Computed values

Within r2SCAN, AgAu6Sb (Fmmm, no. 69) is found to have a mean Bader basin volume (Ag) of 15.9 Å³, a mean Bader basin volume (Au) of 18.7 Å³ and a mean Bader basin volume (Sb) of 19.1 Å³.
La2PdAs (Cmcm, no. 63) was studied in r²SCAN+rVV10, where its colour CIELAB (L*) equals 68, its colour CIELAB (a*) equals -1, its colour CIELAB (b*) equals 3 and its colour CIELAB (C*) equals 3.
Within r2SCAN, CaAu3Ga2 (P63/mmc, no. 194) is found to have a reflectance (450 nm) of 66 %, a reflectance (550 nm) of 69 %, a reflectance (633 nm) of 68 % and a reflectance (650 nm) of 67 %.
Within r2SCAN, ruthenium-99 Mössbauer spectra of Y5Ru4In (P4/mmm, no. 123) is found to have a mean isomer shift against Ru metal of -0.18 mm/s.
BaTi(AsO4)2 (P-3, no. 147) was studied in r2SCAN, where its electron density of states mass equals 7.8 m_e, its effective density of conduction states at 300 K equals 5.5e+20 per cm³, its distance to the next conduction band equals 0.22 eV, its hole mass equals 4.2 m_e, its hole density of states mass equals 8.6 m_e and its effective density of valence states at 300 K equals 6.3e+20 per cm³.
Within r2SCAN, ordered Rb0.5K0.5CuF4 (I-4, no. 82) is found to have a r2SCAN gap without the coupling of 1.81 eV.
TaVO5 (P21/c, no. 14) was studied in r2SCAN, where its electron mass (at 8° from c) equals 0.67 m_e, its electron mass (at 8° from the normal to the bc plane) equals 0.75 m_e and its electron mass (along b) equals 1.1 m_e.
TaPtAl (I4mm, no. 107) was studied in r2SCAN, where its states at Fermi level with spin-orbit coupling equals 0.33 per eV per atom and its cohesive energy with spin-orbit coupling equals 6.13 eV/atom.
MnRhTiO6 (P-31c, no. 163) was studied in r²SCAN+U, where its log moment slope with log volume equals 1.71 and its hydrostatic bulk modulus equals 217 GPa.
CeCl3·7H2O (P-1, no. 2) was studied in r²SCAN+rVV10, where its volume equals 10.4 Å³/atom. Measurements on CeCl3·7H2O (P-1) find a volume of 10.74 Å³/atom (120 K, diffraction).
Within r²SCAN+rVV10, tin-119 Mössbauer spectra of Sn3Se2S (P-3m1, no. 164) is found to have a mean isomer shift against CaSnO3 or SnO2 of 3.71 mm/s.
K2Co(SeO4)2·2H2O (P-1, no. 2) was studied in r²SCAN+U, where its formation energy equals -1.29 eV/atom.